BSbO4 [I-4], neutral Sb vacancy, 24-atom cell / r2SCAN meta-GGA / calculated width of the largest electronic gap close to EF: 1.098 eV / calculated energy of the lowest unoccupied state relative to the highest occupied state: 0.030 eV
tetragonal Cu2CaO2 [I41/amd], substitutional N on the O site, dopant: N, 12.5% / HSE06 hybrid DFT / calculated width of the largest electronic gap close to EF: 1.341 eV / calculated energy of the lowest unoccupied state relative to the highest occupied state: 0.746 eV / net spin magnetisation per cell: 0.999 Bohr magnetons / max. atomic spin moment ms: 0.200 Bohr magnetons
Ga2Al2GeO8 [Cm] / PBE+D3 / calculated width of the largest electronic gap close to EF: 2.978 eV / calculated energy of the lowest unoccupied state relative to the highest occupied state: 2.978 eV
trigonal CsTlSnF6 [P3m1] / HSE06@PBE / calculated width of the largest electronic gap close to EF: 6.309 eV / calculated energy of the lowest unoccupied state relative to the highest occupied state: 6.309 eV
triclinic In3GaP4 [P1], neutral In monovacancy (site 2 of 3), supercell size: 32 atoms / r²SCAN+D4 (remark: doubtful: the moment doesn't fit the electron count, so bands are partly filled on this k-mesh) / calculated width of the largest electronic gap close to EF: 0.887 eV / calculated energy of the lowest unoccupied state relative to the highest occupied state: 0.000 eV [measured: In0.75Ga0.25P (P63mc): band gap = 1.6 eV (nanostructure, 10 K, photoluminescence assigned to band-to-band emission)]
monoclinic MgCd2ZnO4 [Pm], substitutional In on the Mg site, 1 out of 4 / DFT-LDA / calculated width of the largest electronic gap close to EF: 0.238 eV / calculated energy of the lowest unoccupied state relative to the highest occupied state: 0.000 eV
cubic strontium titanium trioxide [Pm-3m], substitutional La on the Sr site, dopant: La, 14.3% / DFT (PBEsol) / calculated width of the largest electronic gap close to EF: 2.042 eV / calculated energy of the lowest unoccupied state relative to the highest occupied state: 0.000 eV [measured: undoped SrTiO3 (Pm-3m): band gap = 3.2 eV (298 K)]
tetragonal Mg2SnSiN4 [I-4], neutral Mg-on-Sn antisite defect, supercell size: 32 atoms / DFT (PBE) (remark: doubtful: a missing or small moment may come from starting with too little spin, or none) / calculated width of the largest electronic gap close to EF: 2.351 eV / calculated energy of the lowest unoccupied state relative to the highest occupied state: 0.000 eV
monoclinic hafnium zirconate [C2/m] / HSE06 hybrid DFT / calculated width of the largest electronic gap close to EF: 5.799 eV / calculated energy of the lowest unoccupied state relative to the highest occupied state: 5.799 eV
trigonal WMoS3Te [P3m1] / HSE06 hybrid DFT / calculated width of the largest electronic gap close to EF: 0.584 eV / calculated energy of the lowest unoccupied state relative to the highest occupied state: 0.584 eV
MnS [R-3m] / PW91 / calculated width of the largest electronic gap close to EF: 0.675 eV / calculated energy of the lowest unoccupied state relative to the highest occupied state: 0.675 eV
cubic MgHgIn4S8 [F-43m], substitutional Zn on the Hg site, 1 out of 4 / r²SCAN+rVV10 / calculated width of the largest electronic gap close to EF: 1.457 eV / calculated energy of the lowest unoccupied state relative to the highest occupied state: 1.457 eV
aktashite (Cu6Hg3As4S12), neutral As monovacancy (site 2 of 2), supercell size: 25 atoms / DFT (PBE) / calculated width of the largest electronic gap close to EF: 0.509 eV / calculated energy of the lowest unoccupied state relative to the highest occupied state: 0.000 eV
rhombohedral Al2SeS [R3m] / PBE+D3 / calculated width of the largest electronic gap close to EF: 1.236 eV / calculated energy of the lowest unoccupied state relative to the highest occupied state: 1.236 eV
trigonal CdZn5O6 [P3m1] / PBE+D4 / calculated width of the largest electronic gap close to EF: 0.234 eV / calculated energy of the lowest unoccupied state relative to the highest occupied state: 0.234 eV
trigonal CdZnTe2 [P3m1] / HSE06@PBE / calculated width of the largest electronic gap close to EF: 1.534 eV / calculated energy of the lowest unoccupied state relative to the highest occupied state: 1.534 eV
GeSi3 [Pmm2] / GFN1-xTB (tight binding) / calculated width of the largest electronic gap close to EF: 0.246 eV / calculated energy of the lowest unoccupied state relative to the highest occupied state: 0.246 eV
hexagonal Sn3Si3N8 [P-6], neutral N monovacancy (next to 1 Si), supercell size: 28 atoms / BLYP (remark: doubtful: the cell's symmetry or starting geometry may have kept it from a lower structure) / calculated width of the largest electronic gap close to EF: 1.196 eV
β-gallium sesquioxide [C2/m], neutral Ga monovacancy (6-fold site), supercell size: 30 atoms / DFT (PBEsol) / calculated width of the largest electronic gap close to EF: 2.216 eV / calculated energy of the lowest unoccupied state relative to the highest occupied state: 0.000 eV [measured: undoped Ga2O3 (C2/m): band gap = 4.9 eV (bulk)]
trigonal Li2SnN2 [P-3m1] / DFT (PBE) / calculated width of the largest electronic gap close to EF: 2.096 eV / calculated energy of the lowest unoccupied state relative to the highest occupied state: 2.096 eV
tetragonal thallium indium selenide / DFT-LDA / calculated width of the largest electronic gap close to EF: 0.429 eV / calculated energy of the lowest unoccupied state relative to the highest occupied state: 0.429 eV [measured: band gap = 1.1 eV]
monoclinic Cd3Mn2Te5 [Cm], substitutional Bi on the Te site (site 3 of 5), 1 out of 15 / PBE0 / calculated width of the largest electronic gap close to EF: 0.578 eV / calculated energy of the lowest unoccupied state relative to the highest occupied state: 0.000 eV / net spin magnetisation per cell: 29 Bohr magnetons / max. atomic spin moment ms: 4.528 Bohr magnetons
trigonal Zn6S2Se3Te [P3m1], substitutional Sb on the Se site (site 1 of 3), 1 out of 9 / r2SCAN meta-GGA (remark: doubtful: the moment doesn't fit the electron count, so bands are partly filled on this k-mesh) / calculated width of the largest electronic gap close to EF: 0.897 eV / calculated energy of the lowest unoccupied state relative to the highest occupied state: 0.000 eV
BaSnP2O8 [C2/m], neutral O interstitial, 36-atom cell / revPBE / calculated width of the largest electronic gap close to EF: 4.160 eV / calculated energy of the lowest unoccupied state relative to the highest occupied state: 4.160 eV [measured: undoped BaSnP2O8 (C2/m): optical gap = 3.65 eV (UV absorption edge, UV-Vis absorption)]
zinc-blende BP [F-43m], Ga substituting for B, 1 in 27 / DFT-LDA / calculated width of the largest electronic gap close to EF: 1.075 eV / calculated energy of the lowest unoccupied state relative to the highest occupied state: 1.075 eV [measured: undoped BP (zinc blende, F-43m): band gap = 2.0 eV]
PbSnSTe [R3m], neutral Pb vacancy, 28-atom cell / mBJ / calculated width of the largest electronic gap close to EF: 0.763 eV / calculated energy of the lowest unoccupied state relative to the highest occupied state: 0.000 eV
SnPtS4 [P2/m], neutral S-on-Pt antisite, under -2.25% of biaxial strain in the (001) plane ({10-10} on the underlying hexagonal axes), 24-atom cell / r²SCAN+rVV10 / calculated width of the largest electronic gap close to EF: 0.915 eV / calculated energy of the lowest unoccupied state relative to the highest occupied state: 0.915 eV
W2Mo2SSe7 [P3m1] / TPSS / calculated width of the largest electronic gap close to EF: 0.545 eV / calculated energy of the lowest unoccupied state relative to the highest occupied state: 0.545 eV
CsCl-type CsBr [Pm-3m] / HSE06 hybrid DFT / calculated width of the largest electronic gap close to EF: 5.837 eV / calculated energy of the lowest unoccupied state relative to the highest occupied state: 5.837 eV [measured: band gap = 7.3 eV]
triclinic TaNbO5 [P1], substitutional vanadium on the Ta site (site 3 of 3), 1 out of 6 / PBE0 / calculated width of the largest electronic gap close to EF: 4.635 eV / calculated energy of the lowest unoccupied state relative to the highest occupied state: 4.635 eV
rhombohedral magnesium nitride chloride [R-3m] / PBE+D3(BJ) / calculated width of the largest electronic gap close to EF: 2.523 eV / calculated energy of the lowest unoccupied state relative to the highest occupied state: 2.523 eV
Bi2Sb4Se2Te7 [P1] / rev-vdW-DF2 / calculated width of the largest electronic gap close to EF: 0.243 eV / calculated energy of the lowest unoccupied state relative to the highest occupied state: 0.243 eV